Simulation summary

[vdW-DF2] chalcopyrite ZnGeP2 (I-42d), -1% biaxial strain in the (110) plane: average volume per atom = 22.2 Å3/atom [experiment: unstrained ZnGeP2 (I-42d): volume = 20.05 Å³/atom (diffraction)]
[rVV10] monoclinic CH₇N₇O₄ (Pc, no. 7), ε_biax = -0.75% in the (001) plane: average volume per atom = 9.0 Å3/atom [experiment: unstrained CH7N7O4 (Pc): volume = 9.59 Å³/atom (293 K, diffraction)]